We ran r²SCAN on TaIr2Al5 [I4/mmm] and found that its bulk modulus B is 175 GPa.
We ran PET-OMAD-S (machine-learned potential) on BeHgPbSe4 [I-4] and found that its C44 is 27.47 GPa, its VRH Poisson's ratio is 0.295, its longitudinal wave velocity of the polycrystalline aggregate is 2.886 km/s, its shear sound speed (polycrystalline) is 1.555 km/s and its θ_D from elastic constants is 174.6 K.
When In2Pb7 [P-31m] (in the In2Sn7 lattice) is calculated with PBEsol+D3(BJ), the density of states within about 0.2 eV of the Fermi energy is 0.406 states/eV per atom.
We ran rSCAN on NaLiZnS2 [P3m1] (+0.75% (0001) biaxial strain) and found that its average electron effective mass is 0.23 m_e.
We ran r2SCANh on C2I4O2Pt2 [C2/c] (-1.5% biaxial strain in the (001) plane) and found that its theoretical minimum direct band gap is 2.491 eV.
We ran rVV10 on C8H6Te2 [P2_1/c] (at p = 1 GPa) and found that its atomic volume is 13 A^3/atom.
We ran GGA-PBEsol on Li2CaGeSe4 [I-42m] (remark: doubtful) and found that its ε_∞ (isotropic average) is 6.644 and its directionally averaged long-wavelength refractive index is 2.578.
We ran r²SCAN on Y5Rh2O12 [C2/m] and found that its atomic volume is 13 A^3/atom.
We ran r2SCAN+SOC on L10 NiPt [P4/mmm] (+2.4% (100) biaxial strain) and found that its density of states within about 0.2 eV of the Fermi energy is 1.067 states/eV per atom, its maximum spin magnetic moment on a single atom is 0.899 μB and its magnitude of the largest atomic orbital magnetic moment is 0.067 μB. In experiments on unstrained Ni0.5Pt0.5 (alloy, Fm-3m), the ordered moment is 0.28 μB (for Ni, magnetic diffuse neutron scattering).
We ran GGA-PBEsol on Mg5HgSTe5 [Pmm2] and found that its theoretical E_g is 1.3 eV.
When Sr2Ni3ZnGa4 [P-4m2] is calculated with r²SCAN, the atomic volume is 18 A^3/atom.
We ran TM on LaMn2Si2N [Cmmm] (uniaxial [100] strain of +0.5%) and found that its magnetic moment per atom is 0.0 Bohr magnetons per atom.